Computed values

tetragonal perovskite KCrF₃ by r²SCAN -> average volume per atom 15 Å3/atom; vs experiment: volume 14.69 Å³/atom (diffraction)
Ti₂TaTc₂ [#107] by r2SCAN+rVV10 -> formation enthalpy -0.5 eV atom⁻¹
LiZnSb [#216] by r²SCAN -> calculated E_gap 1.2 eV
Ba2CuSbTe [P63/mmc] by r²SCAN -> density 5.62 g cm⁻³, energy relative to competing phases 26 meV per atom, E_coh per atom 3.88 eV atom⁻¹